compound & symmetry & measured & functional & B0 [GPa] \\
\hline
Mg4ZnO5 & C2/m & - & DFT (r2SCAN) & 171 \\
Y3NiPd & R-3 & - & DFT (r2SCAN) & 67 \\
Cs2ZrTe3O12 & P4332 & - & DFT (r2SCAN) & 119 \\
Ni5Pd & Cmmm & - & DFT (r2SCAN) & 209 \\
BaPdSnS4 & I4/mcm & - & DFT (r2SCAN) & 30 \\
MnRu3Ga4 & Im-3m & - & DFT (r2SCAN) & 190 \\
aluminum arsenate & P-1 & AlAsO4 (low-quartz type, P3121): bulk modulus = 36 GPa (single crystal, single-crystal X-ray diffraction in diamond-anvil cell) & DFT (r2SCAN) & 124 \\
CaMnTeO6 & P312 & - & r2SCAN+U & 116 \\
Li2NiCoO4 & P2/m & - & r2SCAN+U & 145 \\
CaInN & P63mc & - & DFT (r2SCAN) & 71 \\
Zr6GeTa2O18 & C2/c & - & DFT (r2SCAN) & 168 \\
WC-type HfS & P-6m2 & - & r2SCAN+rVV10 & 164 \\
ThPtIn & P-62m & - & DFT (r2SCAN) & 124 \\
CuMg2BS4 & Pmn21 & - & DFT (r2SCAN) & 77 \\
WMn2B4 & Immm & - & DFT-PBEsol & 320 \\
LiLa2CoO6 & R-3 & - & r2SCAN+U & 130 \\
BaNd18Te21 & P-62m & - & r2SCAN+rVV10 & 43 \\
SrLa3Sc2Mg2Ge4H3 & P4/nmm & - & DFT (r2SCAN) & 62 \\
Ga10As13I3 & Pm-3 & - & DFT (r2SCAN) & 61 \\
Zr4Mn3Fe3Ni2 & Amm2 & - & DFT (r2SCAN) & 126 \\
Pd2AlBi & P4/nmm & - & DFT (r2SCAN) & 83 \\
LiCo14Ni6 & P-3m1 & - & DFT (r2SCAN) & 196 \\
Gd7Cu16FeO32 & P2 & - & r2SCAN+U & 165 \\
Ag2ZnSnS4 & I-42m & - & DFT (r2SCAN) & 62 \\